First-principles data

HSE06@PBE run on alpha-GeSe (Pnma), 2D form, 2 layers finished: calculated bandgap energy = 1.4 eV [lab value: GeSe (Pnma): band gap = 1.26 eV (nanostructure, 4 layers, diffuse reflectance)]
DFT-PBEsol run on sphalerite ZnTe finished: calculated bandgap energy = 1.4 eV [lab value: band gap = 2.3 eV (bulk)]
hybrid DFT (HSE06) run on monoclinic GaSc2Y3N6 (P2/m) finished: calculated bandgap energy = 1.4 eV
PBE0@PBE run on rhombohedral ordered LiTa0.5Nb0.5O3 (R3) finished: calculated bandgap energy = 6.1 eV
PBE+D3(BJ) run on trigonal ordered Mg0.5Zn0.5Se (P3m1) finished: calculated bandgap energy = 1.5 eV
DFT (r2SCAN) run on fluorite CaF2(1 1 1) surface, 15.7 Å film finished: calculated bandgap energy = 7.6 eV [lab value: bulk CaF2 (Fm-3m): band gap = 12.0 eV (298 K)]
DFT-PBE run on rhombohedral ordered Ga0.2Al0.8P0.2As0.8(11-20) surface (R3m), 4.0 Å film finished: calculated bandgap energy = 1.9 eV
revPBE run on ZrSi2N4 (Pm) finished: calculated bandgap energy = 2.1 eV
DFT-PBEsol run on tetragonal Zn3CuNi2(1 1 0) surface (P4/mmm), 7.6 Å film finished: calculated bandgap energy = 0.0 eV
DFT-PBE run on BaCP2 (R-3m), (10-10) surface, 7.5 Å film finished: calculated bandgap energy = 1.1 eV
HSE06@PBE run on orthorhombic ordered Ge0.25Si0.75O2(0 1 0) surface (Cmmm), 9.1 Å film finished: calculated bandgap energy = 4.0 eV
GLLB-SC run on orthorhombic ordered GeS0.5Se0.5 (Pmc21), 2D form, 4 layers finished: calculated bandgap energy = 1.5 eV [lab value: bulk GeS0.5Se0.5 (alloy, Pnma): band gap = 1.38 eV (polarised absorption and photoreflectance)]
PBE0+D3(BJ) run on orthorhombic ordered K0.5Na0.5Y2CuS4 (Amm2) finished: calculated bandgap energy = 2.6 eV
DFT-PBE run on cubic Pd(1 1 1) surface (Fm-3m), 9.0 Å film finished: calculated bandgap energy = 0.0 eV [lab value: bulk Pd (Fm-3m): band gap = 0 eV (a metal, no gap)]
DFT-PBE run on HfC, (110) slab, about 10 Å thick, with Ti for the outermost Hf finished: calculated bandgap energy = 0.0 eV
LDA (VWN) run on InBi, (100) film, about 10 Å thick, with As for the outermost Bi finished: calculated bandgap energy = 0.0 eV